With r²SCAN+D3(BJ)-ATM, we obtain for KNbO3 (P4mm) (-2.25% uniaxial strain along [110]) an average volume per atom of 13 Å^3/atom. Measurements on unstrained KNbO3 (P4mm) find a volume of 12.98 Å³/atom (diffraction). Calculations on BaGaBO3F2 (P63/m, hexagonal) with PBE (remark: doubtful: it includes the strain energy of another functional's geometry) yield a formation energy from the elements of -2.7 eV atom⁻¹. Calculations on Ag5CuSn2 (Pmm2) (-2% biaxial strain in the (100) plane) with PBE yield an average volume per atom of 18 Å^3/atom. With r²SCAN+SOC, we obtain for Si2GeC (P3m1, trigonal) a Fermi-level density of states of 0.179 states/eV per atom and a ⟨vF⟩ of 4.591 10⁵ m/s. With PBE, we obtain for Ga2CO (R-3m, rhombohedral) an electronic density of states near the Fermi level (within about 0.2 eV) of 0.140 states/eV per atom. With GFN1-xTB (tight binding), we obtain for ordered Ge0.25Si0.75C (Cm, monoclinic) an average volume per atom of 12 Å^3/atom. Calculations on ordered NbS0.75Se0.75Te0.5 (P3m1, trigonal) with optB88-vdW (remark: doubtful: it includes the strain energy of another functional's geometry) yield a formation energy from the elements of -0.9 eV atom⁻¹. With PET-OMat-S (machine-learned potential), we obtain for SnSi5C6 (P3m1, trigonal) a minimum optical phonon frequency ω_min at the Γ point (imaginary modes negative) of 95.90 1/cm.